When a neutral vacancy on the Ta sublattice (V(Ta)) (15-fold site) in Co3Ta4 (space group P6/mmm) (28-atom cell) is calculated with r2SCAN, the mean outward shift of the defect site's first shell of neighbours is 0.021 Å and the largest shift of a host atom is 0.147 Å.
When Cl substituting for S in CuHfNS (space group R-3m) (1 in 8) is calculated with r2SCAN+SOC, the calculated widest gap near the Fermi level is 0.844 eV and the calculated gap between filled and empty levels is 0.000 eV.
When substitutional In on the Li site (In(Li)) (site 1 of 3) in TaLi7O6 (space group R3) (1 in 14) is calculated with HSE06 (remark: doubtful), the calculated widest gap near the Fermi level is 2.953 eV.
When Si2CGe (space group Fmm2) is calculated with r2SCAN, the density of states within about 0.2 eV of the Fermi level is 0.037 states/eV per atom.
When a (001)-oriented ZnBaCl4 surface (space group Pbcn) (3.4 Å film) is calculated with PBEsol, the surface energy is 0.21 J/m².
We ran AM05 on a (110)-oriented RbCsTe3 surface (space group Cmc2_1) (6.8 Å film) and found that its ionization potential is 3.61 eV.
When a (11-20)-oriented Al2IrLa surface (space group R3m) (6.5 Å film) is calculated with HSE06, the work function is 3.77 eV.
When substitutional K on the Sr site (K(Sr)) in Ruddlesden-Popper TiSr2O4 (1 in 10) is calculated with PBEsol (remark: doubtful: the moment doesn't fit the electron count, so bands are partly filled on this k-mesh), the net spin moment of the cell is 0.702 μB and the largest spin moment on one atom is 0.065 μB.
When neutral Ga on the C site (Ga(C)) in GaHf2C (space group R3m) (28-atom cell, from the pure elements) is calculated with LDA (remark: doubtful: it includes the strain energy of another functional's geometry), the formation energy is 3.91 eV.
We ran HSEsol on Ag3SrBa2O6 (space group C2/m) and found that its density of states within about 0.4 eV of the Fermi level is 0.127 states/eV per atom and its energy of mixing from SrAgO2 and BaAgO2 in the P4/mmm structure is 5.981 meV/atom.
When orthorhombic LaTiO3 (space group Pnma) is calculated with PBEsol, the density of states within about 0.4 eV of the Fermi level is 0.444 states/eV per atom.
We ran LDA on neutral Ge on the I site (Ge(I)) (site 1 of 2) in Sr4GeTeI2 (space group P2/m) (32-atom cell) (remark: doubtful: the moment doesn't fit the electron count, so bands are partly filled on this k-mesh) and found that its net spin moment of the cell is 1.845 μB and its largest spin moment on one atom is 0.687 μB.
We ran r2SCAN on InAg3Mg4 (space group P4/mmm) and found that its density of states within about 0.4 eV of the Fermi level is 0.254 states/eV per atom.
When Pt3Zn2 (space group P4/mmm) is calculated with r2SCAN, the lattice constant a is 2.816 Å, the lattice constant c is 18.14 Å, the density is 16.54 g/cm³, the mean distance to the nearest neighbour is 2.667 Å and the shortest distance between two atoms is 2.633 Å.
We ran r2SCAN+SOC on a neutral vacancy on the C sublattice (V(C)) (next to 3 Nb and 3 Ta) in NbTaTi2C2 (space group P3m1) (48-atom cell, from the pure elements) (remark: doubtful: it includes the strain energy of another functional's geometry) and found that its formation energy is 2.83 eV.
We ran PBEsol on W substituting for Zr (next to 6 N) in HfZr3CN3 (space group P4mm) (1 in 12) and found that its density of states within about 0.4 eV of the Fermi level is 0.303 states/eV per atom.
When TaZr3Se8 (space group C2/m) is calculated with PET-MAD-S 1.6 (machine-learned potential) (remark: doubtful: it includes the strain energy of another functional's geometry), the formation energy is -1.39 eV per atom.
We ran HSE06 on the (010) surface of InAlPAs (space group Cm) (8.2 Å film) and found that its electron affinity is 3.81 eV.
We ran BEEF-vdW on substitutional Pd on the Rh site (Pd(Rh)) (next to 4 Ni and 8 Rh) in Ni2Rh3 (space group I4/mmm) (1 in 15) and found that its density of states within about 0.4 eV of the Fermi level is 1.747 states/eV per atom.
We ran r2SCAN on substitutional Sb on the Te site (Sb(Te)) (site 3 of 3) in a sheet of Zr2HfSe3Te3 (1 in 9) and found that its substitution energy is 1.59 eV.
When a (11-20)-oriented Pb2SrTe3 surface (space group P-3m1) (4.6 Å film) is calculated with HSE06, the electron affinity is 2.60 eV.
We ran rVV10 on a sheet of Na2TcI6 (space group R-3) (3 layers) and found that its calculated band gap is 0.00 eV.
We ran PBEsol on a (11-20)-oriented 1T-PdSe2 surface (9.4 Å film) and found that its work function is 4.74 eV. As measured, PdSe2 (puckered pentagonal layered, Pbca) has a work function of 4.88 eV (film, 20 layers, Kelvin probe force microscopy).
When a (11-20)-oriented Zn2MgN2 surface (space group P-3m1) (9.9 Å film) is calculated with WC, the electron affinity is 3.77 eV.
We ran PBEsol on a (100)-oriented NiPt3 surface (space group I4/mmm) (3.8 Å film) and found that its work function is 5.64 eV.
We ran r2SCAN on substitutional Sr on the vanadium site (Sr(V)) in CsCl-type RuV (1 in 16) and found that its lattice constant a is 3.025 Å, its mean distance from the doped site to its 8 nearest neighbours is 2.826 Å and its change in volume per atom is 3.910 %.
We ran PBEsol on a neutral vacancy on the F sublattice (V(F)) (site 1 of 3) in AgTiF6 (space group P-1) (32-atom cell) and found that its net spin moment of the cell is 3 μB and its largest spin moment on one atom is 0.535 μB.
We ran DD-r2SCANH on In4TlI5 (space group Immm) and found that its calculated widest gap near the Fermi level is 2.154 eV and its calculated gap between filled and empty levels is 2.154 eV.
We ran v2-sregTM on GaPdY2 (space group P2_1/m) and found that its density of states within about 0.4 eV of the Fermi level is 0.687 states/eV per atom.
We ran AM05 on a (101)-oriented In4AuNi surface (space group P4/mmm) (7.3 Å film) and found that its density of states within about 0.2 eV of the Fermi level is 0.514 states/eV per atom.
When FeNaO6I (space group P312) is calculated with HSE06, the mean electron effective mass is 1.89 electron masses.
We ran LDA on Al3PAs2 (space group C2/m) and found that its volume is 17.0 Å³ per atom.